Crystal, Space group, Functional, Volume [A^3/atom], measured
Ba2HfZrTe6, Pmc21, r2SCAN+rVV10, 33.4, -
LaRhTe, Pnma, GGA-PBE, 24.8, -
Li5TlS4, P-4m2, r²SCAN, 18.8, -
Ag2CO3, C2/c, optB86b-vdW, 12.8, Ag2CO3 (P21/m): volume = 12.57 Å³/atom (diffraction)
Fr4Sb2S5, C2, r2SCAN+rVV10, 40.0, -
Ba2TaMoO6, Fm-3m, r²SCAN, 13.8, -
Ni3Pd4H2, I-4m2, r²SCAN, 11.1, -
La2Be2O5, C2/c, HSE, 11.3, -